Computed values

As measured, Bi2Fe4O9 (Pbam) has a volume of 13.34 Å³/atom (diffraction). At the r²SCAN+U level, Bi2Fe4O9 (Pbam) shows an atomic volume of 14 Å3/atom.
According to DFT (r2SCAN), the (411) face of V7Pt intermetallic (#229) has a surface formation energy of 3.0 J/m2.